Calculated properties

iron(II) oxide [#71] by r2SCAN+U (remark: the magnetic order is undecided) -> largest atomic moment 3.45 μB, magnetisation 0.00 T [experiment: FeO (Fm-3m): ordered moment = 4.03 μB (for Fe, for the composition Fe₀.₉₉O, at 8 K, by neutron diffraction, on a powder)]
ErCoSi [Pnma] by r²SCAN (remark: 4f moments left out) -> largest atomic moment 0.96 μB, magnetisation 0.00 T, size of the spin polarisation at Fermi level 0.00 %, lead of parallel spins over the best other order -27 meV per magnetic atom
Pr<sub>4</sub>CoSn<sub>8</sub> [#25] by r²SCAN (remark: 4f moments left out) -> largest atomic moment 1.17 μB, magnetisation 0.00 T, size of the spin polarisation at Fermi level 0.00 %, lead of parallel spins over the best other order -21 meV per magnetic atom
hexagonal MnPtGa [P63/mmc] by r²SCAN -> largest atomic moment 4.03 μB, magnetisation 1.05 T, size of the spin polarisation at Fermi level 2 % [experiment: saturation moment per atom = 1.05 μB (Ni2In type, powder, magnetometry)]
NiMnSc<sub>2</sub>O<sub>6</sub> [#146] by r2SCAN+U (remark: the magnetic order is undecided) -> largest atomic moment 2.57 μB, magnetisation 0.11 T, lead of parallel spins over the best other order -5 meV per magnetic atom
MgNi<sub>4</sub>O<sub>8</sub> [#166] by r2SCAN+U -> largest atomic moment 1.70 μB, magnetisation 0.00 T, lead of parallel spins over the best other order -5 meV per magnetic atom
L12 FeNi<sub>3</sub> by r²SCAN -> largest atomic moment 3.19 μB, magnetisation 1.43 T, size of the spin polarisation at Fermi level 58 %, lead of parallel spins over the best other order 101 meV per magnetic atom [experiment: ordered moment = 2.97 μB (Cu3Au type, for Fe, ordered, neutron diffraction), saturation magnetisation = 1.21 T (aged for maximum atomic ordering, approximate value)]
Mg<sub>2</sub>Co<sub>5</sub>B<sub>4</sub> [#69] by r²SCAN (remark: the magnetic order is undecided) -> largest atomic moment 0.56 μB, magnetisation 0.09 T, size of the spin polarisation at Fermi level 56 %, lead of parallel spins over the best other order 0.0 meV per magnetic atom
SrMn2F6 [Pnma] by r2SCAN+U -> largest atomic moment 4.21 μB, magnetisation 0.00 T, lead of parallel spins over the best other order -14 meV per magnetic atom
FeCo<sub>4</sub>Ni<sub>7</sub> [#2] by r²SCAN -> largest atomic moment 3.06 μB, magnetisation 1.39 T, size of the spin polarisation at Fermi level 66 %, lead of parallel spins over the best other order 78 meV per magnetic atom
CrVW<sub>2</sub>O<sub>8</sub> [#65] by r2SCAN+U -> largest atomic moment 2.47 μB, magnetisation 0.629 T, lead of parallel spins over the best other order 6 meV per magnetic atom
Mn<sub>2</sub>Ti<sub>3</sub>O<sub>8</sub> [#53] by HSE -> largest atomic moment 4.02 μB, magnetisation 0.00 T, lead of parallel spins over the best other order -13 meV per magnetic atom
AlTi<sub>4</sub>Se<sub>4</sub>S<sub>4</sub> [#216] by r²SCAN -> largest atomic moment 0.53 μB, magnetisation 0.00 T, lead of parallel spins over the best other order -8 meV per magnetic atom
LiNi<sub>2</sub>O<sub>4</sub> [#212] by r2SCAN+U -> largest atomic moment 1.67 μB, magnetisation 0.00 T, lead of parallel spins over the best other order -2 meV per magnetic atom
Zr3Ti2Si3 [P63/mcm] by r²SCAN -> largest atomic moment 0.27 μB, magnetisation 0.00 T, size of the spin polarisation at Fermi level 0.00 %, lead of parallel spins over the best other order -5 meV per magnetic atom
Ni7O8 [Fm-3m] by r2SCAN+U -> largest atomic moment 1.66 μB, magnetisation 0.00 T, lead of parallel spins over the best other order -107 meV per magnetic atom
LiMnO2 [Pmmn] by PBE0 -> largest atomic moment 3.24 μB, magnetisation 0.00 T, lead of parallel spins over the best other order -93 meV per magnetic atom [experiment: ordered moment = 3.69 μB (for Mn, at 11 K, by neutron diffraction, on a powder)]
CuCdF4 [P21/c] by r2SCAN+U (remark: the magnetic order is undecided) -> largest atomic moment 0.81 μB, magnetisation 0.14 T, lead of parallel spins over the best other order 0.0 meV per magnetic atom
Fe6CoAl [P4/mmm] by r²SCAN -> largest atomic moment 2.81 μB, magnetisation 2.15 T, size of the spin polarisation at Fermi level 22 %, lead of parallel spins over the best other order 202 meV per magnetic atom
Mn<sub>2</sub>SiB<sub>2</sub> [#65] by r²SCAN -> largest atomic moment 2.34 μB, magnetisation 0.00 T, size of the spin polarisation at Fermi level 0.00 %, lead of parallel spins over the best other order -185 meV per magnetic atom
Cu<sub>2</sub>NiSiO<sub>5</sub> [#12] by r²SCAN -> largest atomic moment 1.66 μB, magnetisation 0.00 T, lead of parallel spins over the best other order -10 meV per magnetic atom
Li24Mn7Cr5O36 [P1] by r2SCAN+U (remark: the magnetic order is undecided) -> largest atomic moment 2.62 μB, magnetisation 0.61 T, lead of parallel spins over the best other order 0.0 meV per magnetic atom
ilmenite-type MnSnO3 [R-3] by r2SCAN+U -> largest atomic moment 4.21 μB, magnetisation 0.00 T, lead of parallel spins over the best other order -13 meV per magnetic atom
CuVP<sub>2</sub>S<sub>6</sub> [#1] by r2SCAN+rVV10 (remark: the magnetic order is undecided) -> largest atomic moment 1.72 μB, magnetisation 0.12 T, lead of parallel spins over the best other order 1 meV per magnetic atom